Computed values

phenanthrene (C14H10) (at p = 4 GPa) was studied in r2SCAN+D3(BJ), where its lattice constant a equals 7.708 angstrom, its lattice parameter b equals 5.554 angstrom, its lattice parameter c equals 8.848 angstrom, its density equals 1.569 g cm⁻³, its average distance from each atom to its closest neighbor equals 1.133 angstrom and its shortest H nearest-neighbour distance equals 1.075 angstrom. As measured, C14H10 (P21) has a = 8.474, b = 6.172, c = 9.48 Å (299 K, X-ray diffraction, on the paper's own axes).

Within r²SCAN, Mg2Hg2Zn3CdS8 (Pm) is found to have a lattice constant a of 6.922 angstrom, a lattice parameter b of 3.983 angstrom, a lattice parameter c of 13.30 angstrom, a density of 4.666 g cm⁻³, an average distance from each atom to its closest neighbor of 2.401 angstrom and a conventional-cell β of 100.1 °.

Cu2ZnSnS4 (C2) was studied in r²SCAN, where its lattice constant a equals 7.653 angstrom, its lattice parameter b equals 10.82 angstrom, its lattice parameter c equals 5.412 angstrom, its density equals 4.604 g cm⁻³ and its average distance from each atom to its closest neighbor equals 2.322 angstrom. Experimentally, Cu2ZnSnS4 (tetragonal) has a density of 4.55 g/cm³ (calculated from X-ray cell).

In2AlN3 (P3m1) (ε_[0001] = +1.5%, uniaxial) was studied in r²SCAN, where its lattice constant a equals 3.376 angstrom, its lattice parameter c equals 16.95 angstrom, its density equals 5.927 g cm⁻³, its average distance from each atom to its closest neighbor equals 2.023 angstrom, its shortest N nearest-neighbour distance equals 1.872 angstrom and its d_max from N to its first coordination shell equals 2.207 angstrom.